DFT results

In the lab, PdTe (P63/mmc) shows a volume of 21.17 Å³/atom (diffraction). According to MACE-MPA-0 (machine-learned potential), kotulskite (palladium monotelluride) (space group P6_3/mmc) has a volume of 22.4 Å³/atom.
Experiment gives SrHfO3 (orthorhombic perovskite, Pnma) at ambient pressure a density of 7.6 g/cm³. At the DFT (PBEsol) level, strontium hafnium oxide (space group R3m) (at 20 GPa) shows a lattice constant a of 5.626 Å, a lattice constant c of 6.891 Å, a density of 8.283 g/cm³ and a change in volume of -9.189 %.
According to HSE06@PBE, Zr2PbBaO6 (space group Amm2) has a calculated band gap of 5.23 eV.
At the PET-OMat-S (machine-learned potential) level, AlB4N4P (space group R3m) shows an elastic constant C44 of 151.4 GPa.
At the DFT-LDA level, NaMnBi (space group P4/nmm) (+1.5% biaxial strain in the (110) plane, other dimensions held) (remark: doubtful: the result may have an error that comes from the set-up or the analysis) shows an electron effective mass of 1.22 m_e.
At the PBE+U level, Mn3ZrSr4O12 (space group Cmmm) shows a volume of 12.5 Å³/atom.
According to WC, HgCuAgI4 (space group P222) (remark: doubtful: it includes the strain energy of another functional's geometry) has a formation energy of -0.38 eV/atom.
In the lab, In0.5Ga0.5N (alloy, wurtzite, P63mc) shows a band gap of 1.75 eV (film, 295 K, optical absorption). At the DFT (r2SCAN) level, GaInN2 (space group R3m) shows a calculated band gap of 0.52 eV.
Experimentally, Si0.5Ge0.5 (alloy, amorphous) has an optical gap of 1.43 eV (film, hydrogenated a-Si,Ge:H, about 50 at.% Ge, magnetron sputtered, Tauc plot). At the hybrid DFT (HSE06) level, SiGe (space group R-3m) shows a calculated band gap of 0.99 eV.
At the DFT (PBE) level, copper(II) aluminate spinel shows a magnetic moment of 0.14 μB/atom.
At the WC level, NbMoSe4 (space group P-6m2) shows a density of states within about 0.2 eV of the Fermi level of 0.481 states/eV per atom.
At the DFT (r2SCAN) level, barium boride (space group Pm-3m) (biaxially strained by -3.6% in the (110) plane) shows a lowest optical phonon at the zone centre (negative if imaginary) of 189.1 cm⁻¹.
According to DFT (PBEsol), BaB2ZrO6 (space group R-3) (+1% biaxial strain in the (0001) plane) has a lattice constant a of 5.221 Å, a lattice constant c of 16.57 Å, a density of 4.408 g/cm³, a mean distance to the nearest neighbour of 1.592 Å, a shortest distance from O to its first shell of neighbours of 1.379 Å and a longest distance from O to its first shell of neighbours of 1.379 Å.
According to revPBE+SOC, TaNbC2 (space group C2/m) has a calculated band gap of 0.00 eV.
At the DFT (PBEsol) level, MnCoFe2 (space group R3m) (biaxially strained by -1% in the (0001) plane) (remark: doubtful) shows a calculated band gap of 0.00 eV.
At the PET-OMat-S (machine-learned potential) level, Pb2ZnSe2Te (space group Immm) shows a formation energy of -0.40 eV/atom.
At the DFT (PBEsol) level, Mn2LaNaO6 (space group P4/mmm) (treated as non-magnetic) shows a lattice constant a of 3.741 Å, a lattice constant c of 7.358 Å, a density of 5.932 g/cm³ and a mean distance to the nearest neighbour of 1.983 Å.
At the SevenNet-l3i5 (machine-learned potential) level, Ti2WZrN4 (space group P-3m1) (shear strain of +6.75% between the [1-100] and [11-20] directions) shows an energy relative to the unstrained cell of 16.98 meV/atom and a shear stress of 7.415 GPa.
According to DFT (r2SCAN), clinopyroxene calcium magnesium disilicate (biaxially strained by -1% in the (001) plane) has a calculated band gap of 6.03 eV.
At the DFT (r2SCAN) level, PtCoPAs (space group Pmm2) shows a formation energy of -0.23 eV/atom.
At the DFT (r2SCAN) level, Sn3PbBa2O9 (space group P4/mmm) (at 5 GPa) shows a volume of 13.6 Å³/atom.
According to PET-MAD-S 1.6 (machine-learned potential), Pb3Cd3Se2Te4 (space group P3m1) has a volume of 38.4 Å³/atom.
According to PET-OMat-S (machine-learned potential), WHfO5 (space group Pmn2_1) has a volume of 14.6 Å³/atom.
According to DFT-LDA, Li5NaCl6 (space group C2/m) has a density of 2.311 g/cm³, a mean distance to the nearest neighbour of 2.493 Å, a lattice constant a of 18.61 Å, a lattice constant b of 3.567 Å, a lattice constant c of 6.208 Å and a β of the conventional cell of 109.5 °.
Measurements on ZrBe5 (P6/mmm) find a density of 3.598 g/cm³ (X-ray density) and a = 4.564, c = 3.485 Å (CaCu5 type). According to DFT (PBEsol), ZrBe5 (space group P6/mmm) has a density of 3.685 g/cm³, a mean distance to the nearest neighbour of 2.240 Å, a lattice constant a of 4.538 Å, a lattice constant c of 3.444 Å and a mean distance from the Zr site to its 18 nearest neighbours of 2.772 Å.
At the vdW-DF-cx level, hexagonal trisodium antimonide shows a lowest optical phonon at the zone centre (negative if imaginary) of 49.29 cm⁻¹.
At the rev-vdW-DF2 level, ScLuN2 (space group P4/mmm) shows a calculated band gap of 0.00 eV.
At the DFT (PBEsol) level, Sb3InO4Se2 (space group Amm2) shows a longest distance from O to its first shell of neighbours of 2.631 Å.
At the MACE-MPA-0 (machine-learned potential) level, GaCdS2Cl (space group P2/m) shows a shear modulus (Hill average) of 16.91 GPa and a Young's modulus (Hill average) of 44.85 GPa.
According to DFT (PBE), L12 Ir3Zr (biaxially strained by +0.5% in the (001) plane) (remark: doubtful: differences from other cells or methods may come from unequal k-meshes, smearings or other settings) has a lowest optical phonon at the zone centre (negative if imaginary) of 131.8 cm⁻¹.
According to DFT (PBE), FeNbTe4 (space group Pm) has a density of states within about 0.4 eV of the Fermi level of 0.661 states/eV per atom.
According to DFT (PBE), NiFe7 (space group P4/mmm) (shear strain of +1.5% between the [110] and [001] directions) has a mean distance to the nearest neighbour of 2.445 Å, a shortest distance from Fe to its first shell of neighbours of 2.442 Å and a longest distance from Fe to its first shell of neighbours of 2.492 Å.